Computed values

Formula, Space group, Case, Method, Result, experiment
GeSi2N4, Pm, "Al substituting for Ge (site 1 of 2), 1 in 4", GGA-PBE, a-axis length 7.779 Å; cell parameter along the b axis 2.980 Å; lattice parameter c 7.830 Å; average distance from the impurity site to the 4 nearest atoms 1.842 Å; atomic volume change ΔΩ/Ω_0 0.214 %, -
ordered Sn0.25Ge0.625Si0.125, "P3m1, #156", -, GGA-PBE, a-axis length 4.208 Å; lattice parameter c 13.78 Å, -
ordered Sn0.25Ge0.125Si0.625, "P-42m, #111", -, r²SCAN, a-axis length 5.734 Å; lattice parameter c 5.780 Å, -
ordered Si0.5Ge2.5N4, "Pm, #6", "Sb_{Ge} (site 5 of 5), 1 in 10", GGA-PBEsol, a-axis length 7.936 Å; cell parameter along the b axis 3.097 Å; lattice parameter c 8.194 Å; average distance from the impurity site to the 4 nearest atoms 2.049 Å; atomic volume change ΔΩ/Ω_0 2.744 %, -
ordered Mg0.5Zn0.5SnO3, "R3, #146", -, GGA-PBEsol, a-axis length 5.293 Å; lattice parameter c 14.10 Å, -
PtPdTe4, P21/c, -, rev-vdW-DF2, a-axis length 6.671 Å; cell parameter along the b axis 6.657 Å; lattice parameter c 6.641 Å, -
SiO2, "C2, #5", "As_{O} (site 3 of 5), 1 in 16", GGA-PBEsol, a-axis length 7.587 Å; cell parameter along the b axis 12.12 Å; lattice parameter c 5.040 Å; average distance from the impurity site to the 2 nearest atoms 2.339 Å; atomic volume change ΔΩ/Ω_0 0.235 %, -
TeSe, P2, -, r2SCAN+D3(BJ), a-axis length 5.482 Å; cell parameter along the b axis 4.370 Å; lattice parameter c 7.757 Å; lattice angle β of the conventional cell 90.90 °, -
fcc Sc, -, -, r²SCAN, a-axis length 4.647 Å; volumetric mass density 2.976 g/cm^3; mean nearest-neighbor separation 3.286 Å; mean Sc–neighbor distance (12 nearest neighbors) 3.286 Å, "a = 4.541 Å (diffraction); Sc (hexagonal, P63/mmc): density = 2.99 g/cm³ (298 K)"
In2Al2P3As, R3m, "Zn substituting for Al (next to 3 As and 1 P), 1 in 8", GGA-PBE, a-axis length 4.077 Å; lattice parameter c 40.22 Å; average distance from the impurity site to the 4 nearest atoms 2.454 Å; atomic volume change ΔΩ/Ω_0 -0.174 %, -
cubic InN, -, "C_{N}, 1 in 16", GGA-PBEsol, a-axis length 4.997 Å; average distance from the impurity site to the 4 nearest atoms 2.163 Å; atomic volume change ΔΩ/Ω_0 0.450 %, -
ordered In0.25Al0.75P0.5As0.5, "Pm, #6", under +2.4% of biaxial strain in the (001) plane ({0001} on the underlying hexagonal axes), GGA-PBE, a-axis length 6.968 Å; cell parameter along the b axis 4.143 Å; lattice parameter c 7.171 Å, -